Experimentally, NbP (non-centrosymmetric tetragonal, I41md) has a band gap of 0 eV (metallic, no gap). Within r²SCAN, NbP (Fm-3m) is found to have a calculated bandgap of 0.00 eV.